Computed values

* SiZrO₄ in I4̄m2, (001) plane strained biaxially by -3.6%: DFT-PBE theoretical min. direct gap 3.314 eV
* fluorite-type magnesium difluoride: revPBE electron effective mass m* 0.50 mₑ
* PbTi2SnO6 in Fm-3m: DFT-PBE (remark: doubtful: it includes the strain energy of another functional's geometry) formation enthalpy -2.23 eV/atom
* BaCa2Ti3O9 in Cmmm, +1% biaxial strain in the (100) plane: rigid-ion Morse (force field) strain energy 2.555 meV atom⁻¹, average in-plane normal stress (+ tensile, − compressive) 3.410 GPa
* VHfSi2 in Pmmm: AM05 electronic density of states near the Fermi level (within about 0.2 eV) 0.705 states/eV per atom, average electron speed at the Fermi level 3.958 10⁵ m/s
* alpha-caesium antimony chloride in P321, (112̄0) plane strained biaxially by -2.25%: PBE0@PBE theoretical band gap E_g 3.73 eV; vs observed: unstrained Cs3Sb2Cl9 (P321): optical gap = 2.86 eV (single crystal, 295 K, UV-vis absorption edge)
* Si2CO6 in C2, +1% uniaxial strain along [010]: DFT-PBE electron effective mass m* 0.53 mₑ
* Ba₂ZrNbO₆ in P4/mmm, (100) plane strained biaxially by -0.8%: DFT-PBEsol mean atomic volume 13.9 A^3/atom